Simulation summary

monoclinic Y₂Si₂O₇ (space group P2₁/m, no. 11) (-2% (001) biaxial strain) was studied in r2SCAN, where its atomic volume equals 12.5 Å3/atom. Experimentally, unstrained Y2Si2O7 (P21/m) has a volume of 12.79 Å³/atom (diffraction).
triclinic SrAg₂SnS₃Se (space group P1, no. 1) (under uniaxial strain of +1.5% in the [010] direction) was studied in optPBE-vdW, where its atomic volume equals 25.8 Å3/atom.
Within r2SCAN, orthorhombic Ru₄Al₅Ge (space group Cmmm, no. 65) is found to have an a of 4.341 Å, a cell parameter along the b axis of 14.32 Å, a cell parameter along the c axis of 4.349 Å, a density of 7.517 g cm⁻³ and an average nearest-neighbor distance of 2.546 Å.
Within EV93, trigonal SrRuCoO₆ (space group P312, no. 149) is found to have a net spin moment of 0.11 μ_B/atom.
monoclinic PdGeS₃ (space group C2/m, no. 12) was studied in rev-vdW-DF2, where its median energy of optical transitions equals 3.827 eV.
Within LDA, V2IrRh (space group Cmmm) (+3.6% shear strain between [100] and [001]) is found to have an electronic density of states near the Fermi level (within about 0.2 eV) of 0.746 states/eV per atom.
Within PBEsol+SOC, tetragonal PbSrTi₂O₆ (space group I-42m, no. 121) (4 GPa) is found to have a computed minimum direct band gap of 1.959 eV.
Within DSH, orthorhombic LiAlSe₂ (space group Fdd2, no. 43) is found to have a strong optical absorption onset E_onset at 10 μm⁻¹ of 5.486 eV, a reflectivity at 589 nm of 13.21 %, a refractive index at 589 nm of 2.142, an extinction coefficient at 589 nm of 0.000, a refractive index at 193 nm of 3.017 and an extinction coefficient at 193 nm of 1.088.